{"formula": "LiNPdSr2", "sg": "P4/mmm, tetragonal", "xc": "r2SCAN", "density of states within about 0.2 eV of the Fermi level [states/eV per atom]": 0.093}
{"formula": "Ca2S3Sc", "sg": "P-3m1, trigonal", "xc": "PBEsol+SOC", "density of states within about 0.2 eV of the Fermi level [states/eV per atom]": 0.280}
{"formula": "Mn2As (dimanganese arsenide)", "sg": "P4/nmm, tetragonal", "measured": "ordered moment 3.5 μB (for Mn, neutron powder diffraction)", "xc": "r2SCAN", "density of states within about 0.2 eV of the Fermi level [states/eV per atom]": 0.524, "spin polarisation near the Fermi level [%]": -9.62, "largest spin moment on one atom [μB]": 4.024}
{"formula": "AlAu3Zn2", "sg": "Cmmm, orthorhombic", "case": "at 5 GPa", "xc": "r2SCAN", "density of states within about 0.2 eV of the Fermi level [states/eV per atom]": 0.199}
{"formula": "AsPdRh", "sg": "F-43m, cubic", "case": "on the lattice of RhNiAs", "xc": "LDA (VWN)", "density of states within about 0.2 eV of the Fermi level [states/eV per atom]": 0.524, "mean Fermi velocity [10⁵ m/s]": 4.575}
{"formula": "alpha′-Ag3In", "sg": "Pm-3m, cubic", "case": "+5.4% shear strain between [110] and [001]", "xc": "WC", "density of states within about 0.2 eV of the Fermi level [states/eV per atom]": 0.296, "mean Fermi velocity [10⁵ m/s]": 12.07, "shear stress [GPa]": 1.867}
{"formula": "MoSi2Ti3", "sg": "Fmm2, orthorhombic", "case": "+2% uniaxial strain along [010], other dimensions held", "xc": "MS-B86bl", "density of states within about 0.2 eV of the Fermi level [states/eV per atom]": 0.784, "energy relative to the unstrained cell [meV/atom]": 5.908, "uniaxial stress, positive in tension [GPa]": 6.289}
{"formula": "AgCu2", "sg": "Immm, orthorhombic", "xc": "HSE06", "density of states within about 0.2 eV of the Fermi level [states/eV per atom]": 0.221, "mean Fermi velocity [10⁵ m/s]": 12.73}
{"formula": "BaGaSr2", "sg": "P4mm, tetragonal", "xc": "HSE06", "density of states within about 0.2 eV of the Fermi level [states/eV per atom]": 0.578, "mean Fermi velocity [10⁵ m/s]": 3.631, "shear modulus (Hill average) [GPa]": 11.24, "Young's modulus (Hill average) [GPa]": 27.27, "elastic constant C11 [GPa]": 34.33, "elastic constant C12 [GPa]": 5.96}
{"formula": "AgAuLaPd", "sg": "Pmmm, orthorhombic", "case": "on the lattice of LaRhPdAu", "xc": "vdW-DF3-opt1", "density of states within about 0.2 eV of the Fermi level [states/eV per atom]": 0.699, "mean Fermi velocity [10⁵ m/s]": 4.117}
{"formula": "CdMg2N2", "sg": "I4/mmm, tetragonal", "xc": "revTPSS", "density of states within about 0.2 eV of the Fermi level [states/eV per atom]": 0.218}
{"formula": "Al4Cu", "sg": "R-3m, rhombohedral", "xc": "PBEsol", "density of states within about 0.2 eV of the Fermi level [states/eV per atom]": 0.383, "Drude plasma energy (mean over directions) [eV]": 8.746, "Drude plasma energy (in the basal plane) [eV]": 8.951, "Drude plasma energy (along c) [eV]": 8.323, "resistivity times mean free path, ρλ (mean over directions) [10⁻¹⁶ Ω m²]": 7.486, "resistivity times mean free path, ρλ (in the basal plane) [10⁻¹⁶ Ω m²]": 7.192}
{"formula": "CdIn5", "sg": "P4/mmm, tetragonal", "xc": "vdW-DF3-opt2", "density of states within about 0.2 eV of the Fermi level [states/eV per atom]": 0.475}
{"formula": "COTi2", "sg": "R3m, rhombohedral", "xc": "r2SCAN", "density of states within about 0.2 eV of the Fermi level [states/eV per atom]": 0.188, "mean Fermi velocity [10⁵ m/s]": 2.820}
{"formula": "InScY", "sg": "P4/nmm, tetragonal", "xc": "AM05", "density of states within about 0.2 eV of the Fermi level [states/eV per atom]": 1.497}
{"formula": "BeHf", "sg": "Cmcm, orthorhombic", "xc": "SCAN", "density of states within about 0.2 eV of the Fermi level [states/eV per atom]": 1.121, "mean Fermi velocity [10⁵ m/s]": 2.955}
{"formula": "Au3Ni", "sg": "I4/mmm, tetragonal", "xc": "HISS", "density of states within about 0.2 eV of the Fermi level [states/eV per atom]": 0.297, "mean Fermi velocity [10⁵ m/s]": 10.40}
{"formula": "Cu2PtZn3Zr3", "sg": "P-62m, hexagonal", "xc": "PBEsol", "density of states within about 0.2 eV of the Fermi level [states/eV per atom]": 0.854}
{"formula": "AgCoSn4", "sg": "P4/mmm, tetragonal", "xc": "rMS-RPBEl", "density of states within about 0.2 eV of the Fermi level [states/eV per atom]": 0.557}
{"formula": "C2HfN2Zr3", "sg": "Cmmm, orthorhombic", "xc": "BEEF-vdW", "density of states within about 0.2 eV of the Fermi level [states/eV per atom]": 0.263}
{"formula": "GeIn2Ni3", "sg": "P6/mmm, hexagonal", "case": "-1.6% biaxial strain in the (11-20) plane", "xc": "HSE06", "density of states within about 0.2 eV of the Fermi level [states/eV per atom]": 0.379, "energy relative to the unstrained cell [meV/atom]": 3.713, "mean in-plane stress, positive in tension [GPa]": -2.442}
{"formula": "GePt5Si3", "sg": "Amm2, orthorhombic", "case": "on the lattice of Pt5PdSi3", "xc": "r2SCAN", "density of states within about 0.2 eV of the Fermi level [states/eV per atom]": 0.310}
{"formula": "AuAgCu", "sg": "I4mm", "xc": "PBEsol", "density of states within about 0.2 eV of the Fermi level [states/eV per atom]": 0.289, "mean Fermi velocity [10⁵ m/s]": 10.63, "shear modulus (Hill average) [GPa]": 34.20, "Young's modulus (Hill average) [GPa]": 95.36, "elastic constant C11 [GPa]": 190.9, "elastic constant C12 [GPa]": 118.9}
{"formula": "Co4MoTi5", "sg": "P4/mmm, tetragonal", "case": "+1.5% biaxial strain in the (110) plane", "xc": "HSE06", "density of states within about 0.2 eV of the Fermi level [states/eV per atom]": 0.676, "energy relative to the unstrained cell [meV/atom]": 5.097, "mean in-plane stress, positive in tension [GPa]": 4.040}
{"formula": "AsGe2LaPt", "sg": "I4mm, tetragonal", "xc": "r2SCAN", "density of states within about 0.2 eV of the Fermi level [states/eV per atom]": 0.300}
{"formula": "RhSn2", "sg": "I4/mcm, tetragonal", "case": "-1% biaxial strain in the (001) plane", "xc": "TM", "density of states within about 0.2 eV of the Fermi level [states/eV per atom]": 0.391, "energy relative to the unstrained cell [meV/atom]": 3.910, "mean in-plane stress, positive in tension [GPa]": -2.654}
{"formula": "C3NTi3V", "sg": "R3m, rhombohedral", "xc": "PBEsol", "density of states within about 0.2 eV of the Fermi level [states/eV per atom]": 0.332, "shear modulus (Hill average) [GPa]": 209.6, "Young's modulus (Hill average) [GPa]": 506.9, "elastic constant C11 [GPa]": 560.9, "elastic constant C12 [GPa]": 140.3, "elastic constant C13 [GPa]": 168.5}
{"formula": "HfN3RuTi", "sg": "I4mm, tetragonal", "xc": "WC", "density of states within about 0.2 eV of the Fermi level [states/eV per atom]": 0.399}
{"formula": "AlCaGaLa", "sg": "F-43m, cubic", "xc": "PBEsol+D3", "density of states within about 0.2 eV of the Fermi level [states/eV per atom]": 0.759, "mean Fermi velocity [10⁵ m/s]": 4.461}
{"formula": "NiAl", "sg": "Amm2", "case": "on the lattice of AgAl", "xc": "PBEsol", "density of states within about 0.2 eV of the Fermi level [states/eV per atom]": 0.605}
{"formula": "V3W5", "sg": "Im-3m, cubic", "case": "on the lattice of Nb3W5", "xc": "vdW-DF2", "density of states within about 0.2 eV of the Fermi level [states/eV per atom]": 0.751}
{"formula": "CaLa2Zn", "sg": "P4mm", "xc": "r2SCAN", "density of states within about 0.2 eV of the Fermi level [states/eV per atom]": 1.159, "mean Fermi velocity [10⁵ m/s]": 2.890, "Drude plasma energy (mean over directions) [eV]": 3.606, "Drude plasma energy (in the basal plane) [eV]": 3.797, "Drude plasma energy (along c) [eV]": 3.188, "resistivity times mean free path, ρλ (mean over directions) [10⁻¹⁶ Ω m²]": 14.28}